Simulation summary

Q: What does r²SCAN+rVV10 give for brannerite-type MgO6V2?
A: The formation energy is -2.7 eV per atom.
Experimentally, it has a formation enthalpy of -2200 kJ/mol, or -2.534 eV/atom (298 K, Kubaschewski's thermochemical tables).

Q: What does SCAN give for pyrochlore O7Ti2Y2?
A: The volume is 12 Å³ per atom.
Measurements on it find a volume of 11.70 Å³/atom (293 K, diffraction).

Task: estimate the G₀W₀@r²SCAN result for MgO6Sr2Te [C2/m, monoclinic] (start: r²SCAN).
Answer: least direct gap by G0W0 from r2SCAN 5.60 eV and excess of the least direct gap over the band gap by G0W0 from r2SCAN 0.00 eV

Task: estimate the r2SCAN meta-GGA result for Ca2HfO4 [Pbca, orthorhombic].
Answer: mean surface energy of the equilibrium shape 1.16 J/m², share of the equilibrium shape on its main form of face 30 %, flatness of the equilibrium shape 1.032, elongation of the equilibrium shape 1.1, sphericity of the equilibrium shape 0.90 and formation energy of a 5 nm particle -3.359 eV per atom